DFT results

| formula | symmetry | system | theory | remark | result | experiment |
|---|---|---|---|---|---|---|
| FePtSi2 | Pmn21 | - | PBEsol | - | ΔE_f -0.60 eV/atom | - |
| Sn4O(PO4)2 | I-42m | - | r2SCAN+rVV10 | - | mass loss as O2 in the first decomposition step 2.4 % | - |
| NbIn3S6 | Imm2 | compare: mixture | BEEF-vdW against the same mixture relaxed again | - | E(compound) − E(competing-phase mixture) in BEEF-vdW 10 meV/atom | - |
| Ti2BC | Pmma | - | r2SCAN | - | average volume per atom 10.6 Å³ per atom | - |
| BaW2O6 | C2/m | - | r2SCAN+U | - | calculated direct gap E_g^dir 1.91 eV | - |
| Pd3BaSi5 | C2/m | - | r2SCAN | - | ΔE_f -0.50 eV/atom | - |
| SnGaF7 | R-3 | - | r2SCAN+U+rVV10 | - | magnetic moment per atom 0.00 Bohr magnetons per atom | - |
| SnGaAgO2 | C2/m | - | r2SCAN+rVV10 | - | average volume per atom 15.6 Å³ per atom | - |
| Sc2NiO5 | C2/m | - | HSE06 | - | ΔE_f -2.60 eV/atom | - |
| Pd5MoTe | P4/mmm | double counting: fixed, bands: r2scan, kelvin: 600 | r2SCAN+DMFT at 600 K with a fixed double counting | - | magnetic-ion contribution to the states at the poorer edge of the DMFT gap (0 if there is no gap or a wide band sets it) 0.00 % | - |
| Cu3In2Sb4 | P3 | - | r2SCAN+rVV10 | - | ρ 6.56 g/cm³; decomposition energy ΔE_d (compound minus competing phases) 58 meV/atom; cohesive energy per atom 3.24 eV/atom; DOS(E_F) 0.20 per eV per atom | - |
| SrKCl3 | Pnma | no spin | r2SCAN+U | - | ρ 2.44 g/cm³ | - |
| Na2Ti3F8 | C2/m | - | r2SCAN+U | - | ΔE_f -3.16 eV/atom | - |
| RuAlO3 | I4/mmm | - | r2SCAN | - | calculated band-gap energy 0.73 eV | - |
| Ti2Hf2MgK3Te10 | P-1 | double counting: fixed, bands: r2scan, kelvin: 300 | r2SCAN+DMFT at 300 K with a fixed double counting, paramagnetic | - | PM-state E_gap (DMFT) 0.0 eV; largest persistent on-site moment along one axis in the paramagnetic DMFT solution 0.43 Bohr magnetons; largest unscreened (instantaneous) local moment along one axis within DMFT 1.50 Bohr magnetons | - |
| SnGa2ZnN4 | Pc | - | r2SCAN | - | average volume per atom 12.4 Å³ per atom | - |
| NaPbNdRhO6 | P21 | - | r2SCAN | 4f moments left out | largest atom-resolved magnetic moment 0.59 Bohr magnetons; μ_0M 0.00 T; magnitude of the spin polarization at the Fermi level 0.00 %; magnetic energy difference ΔE = E_other − E_FM (lowest-energy other order) -4.1 meV per magnetic atom | - |
| iron monoaluminide(101) surface | P4/mmm | - | r2SCAN | - | surface energy σ 1.80 J m⁻² | - |
| CoMnHf2 | Fm-3m | - | r2SCAN | - | ρ 12.58 g/cm³; decomposition energy ΔE_d (compound minus competing phases) 85 meV/atom; cohesive energy per atom 5.36 eV/atom; DOS(E_F) 0.35 per eV per atom | - |
| MgFe2C4O12 | P-1 | - | r2SCAN+U | - | magnetic moment per atom 0.00 Bohr magnetons per atom | - |
| Zn2GaMoO5 | P3m1 | - | r2SCAN+U | - | average volume per atom 11.5 Å³ per atom | - |
| Bi2AlNaCs2 | Ibam | - | r2SCAN | - | magnetic moment per atom 0.00 Bohr magnetons per atom | - |
| BaAs2O6 | Fd-3m | - | DD-RSH-CAM with spin-orbit coupling | - | calculated band-gap energy 4.70 eV | - |
| Cu4AuPO4 | I-4 | - | r2SCAN+rVV10 | - | calculated direct gap E_g^dir 0.82 eV | - |
| Fe12LaCsO20 | F23 | - | HSE06 | - | average volume per atom 15.2 Å³ per atom | - |
| InAcTeSe | I-4m2 | - | rev-vdW-DF2 | - | magnetic moment per atom 0.00 Bohr magnetons per atom | - |
| In5Cu2Co8Ti5 | I4/m | - | r2SCAN | the magnetic order is undecided | magnetic moment per atom 0.00 Bohr magnetons per atom | - |
| AgPS4 | P-1 | - | rev-vdW-DF2 | - | magnetic moment per atom 0.00 Bohr magnetons per atom | - |
| AuCAs | P2/m | - | r2SCAN+rVV10 | - | average volume per atom 16.3 Å³ per atom | - |
| GaGeCO6 | Cmce | - | r2SCAN+rVV10 | - | ρ 3.88 g/cm³; decomposition energy ΔE_d (compound minus competing phases) 59 meV/atom; cohesive energy per atom 5.18 eV/atom | - |
| BiSi2O4 | P2221 | - | r2SCAN+rVV10 | - | average volume per atom 17.1 Å³ per atom | - |
| zinc metavanadate | P-3 | - | r2SCAN+U | - | average volume per atom 10.2 Å³ per atom | ZnV2O6 (C2): volume 11.07 Å³/atom (diffraction) |